VTaNbC3 [P3m1], neutral vacant Nb site (Va(Nb)), supercell of 24 atoms | DFT-r2SCAN | avg. 1NN radial relaxation around the defect (+ outward, − inward) 0.020 Å | largest atomic shift in the host crystal 0.148 Å
Mo2SSe3 [Pmn21] | PBE+D3(BJ) | a-axis lattice constant 3.245 Å | cell length b 5.617 Å | c-axis lattice parameter 12.59 Å | calculated density 6.669 g/cm3 | mean nearest-neighbour distance 2.463 Å | average layer-to-layer distance 6.296 Å
CaGeN2 [I-42d], B-on-Ge substitution (B(Ge)), 1/8 substitution | MACE-MPA-0+D3(BJ) (machine-learned potential) | substitutional energy 0.1 eV
GaAlO3 (11-20) surface [R3c], film thickness 7.4 Å | PBE+D3 (remark: doubtful: it includes the strain energy of another functional's geometry) | specific surface energy 2.0 J/m2
Ti4PdPt3SnSi3 [R3m] | PET-OMAD-S (machine-learned potential) | bulk modulus B0 158 GPa
Hf2NbN3 [Immm], (001) surface, 4.7 Å film | DFT-PBEsol | specific surface energy 3.0 J/m2
LaPtSb [F-43m], neutral La vacancy, 24-atom cell, from the pure elements | SevenNet-0 (machine-learned potential) | defect formation enthalpy ΔHf 4.1 eV
W2Si3Ge (010) surface [Amm2], film thickness 6.9 Å | DFT-PBEsol | work function φ 4.4 eV
In3GaSe4 [P3m1], neutral Cu interstitial defect (Cu(i)), supercell of 32 atoms | PBE+D3(BJ) | theoretical largest spacing between adjacent energy levels near the Fermi level 0.258 eV | theoretical occupied-unoccupied gap 0.000 eV
WMoO6 [Pmn21], sheet, number of layers: 1 | DFT-PBE (remark: doubtful) | E_vac − E_VBM 8.8 eV
Mo3WS8, sheet | HSE06@PBE | theoretical band-gap energy 2.3 eV
GeSi5 [P3m1], Al-on-Ge substitution (Al(Ge)) (site 2 of 2), 1/6 substitution | DFT-PBE | substitutional energy 0.6 eV
B1 barium sulphide (110) surface, film thickness 4.4 Å | WC | electron affinity (EA) 1.4 eV; vs lab value: BaS (cubic, Fm-3m): electron affinity 0.84 eV (800 K)
3R-tungsten disulphide [R3m], sheet, N = 4 layers | r²SCAN+rVV10 | theoretical band-gap energy 1.1 eV; vs lab value: WS2 (R3m): band gap 2.38 eV (nanostructure, 1 layer, 295 K, scanning tunnelling spectroscopy)
FeIrAl2 (110) surface [Fm-3m], film thickness 4.1 Å | PET-OMat-S (machine-learned potential) | specific surface energy 1.9 J/m2
Pt4AlGa7 [P-43m], Zn substituting for Ga (site 2 of 3), 1 in 28 | DFT-r2SCAN | a-axis lattice constant 5.929 Å | average distance from the dopant site to its 4 nearest neighbors 2.617 Å | relative change in volume per atom -0.018 %